[r2SCAN] GdMnSi (space group P4/nmm, No. 129): shear modulus = 60 GPa, Young's modulus = 143 GPa
[r2SCAN] Ta2NbWS8 (space group Imm2): contrast of the reflectance between polarisations at 633 nm = 8 points
[r2SCAN] BaPt₂SnBi (100) surface (space group P2₁/m, No. 11): work function = 3.71 eV
[r2SCAN+U] Li₂BiCo₃O₈ (space group R-3m, No. 166): formation energy = -1.43 eV/atom
[HSE06] BaZnOTe (space group P63mc): calculated least direct gap = 2.97 eV
[HSE06] Ba3(BO3)As (space group P63/mmc): calculated least direct gap = 2.47 eV
[r2SCAN] Nd₃Ni₂Sn₇ (space group Cmmm, No. 65) (remark: 4f moments left out): net magnetic moment = 0.00 μB/atom
[r2SCAN] MgHgZn₂O₄ (112) surface (space group I-42m, No. 121): surface energy = 1.20 J/m2
[HSE06 with independent particles] Ba2TmNbO6 (space group Fm-3m): Abbe number on HSE06's bands = 33.0, electronic permittivity by independent particles on HSE06's bands = 4.08, absorption coefficient at 193 nm on HSE06's bands = 70.27 per μm
[r2SCANh] CsBa2Ta3O10 (space group P4/mmm): formation energy = -3.18 eV/atom
[HSE06] K₂CuBr₃ (space group Pnma, No. 62): formation energy = -1.44 eV/atom
[HSE06] Ruddlesden–Popper Sr₃Ti₂O₇ (space group I4/mmm, No. 139): volume = 12.8 Å³/atom; vs experimental value: volume = 12.92 Å³/atom (diffraction)
[r2SCAN] RbAu3Ga2 (space group Pnma), (110) surface: surface energy = 0.60 J/m2
[r2SCAN] LiVO3 (space group R-3), (20-25) surface: surface energy = 0.53 J/m2
[r2SCAN, from the optical spectrum] Sr₂PtGa (space group R3m, No. 160): plasma energy of the free electrons = 4.21 eV
[r2SCAN] MgHf₃N₄ (space group Pm-3m, No. 221): spin polarisation of the current, negative for the minority spin = 0.00 %, lowest plasma frequency of any direction = 6.71 eV, highest plasma frequency of any direction = 6.71 eV, resistivity times mean free path = 12.8 10⁻¹⁶ Ω m², resistivity times mean free path, along the best axis = 12.8 10⁻¹⁶ Ω m², resistivity times mean free path, along the worst axis = 12.8 10⁻¹⁶ Ω m²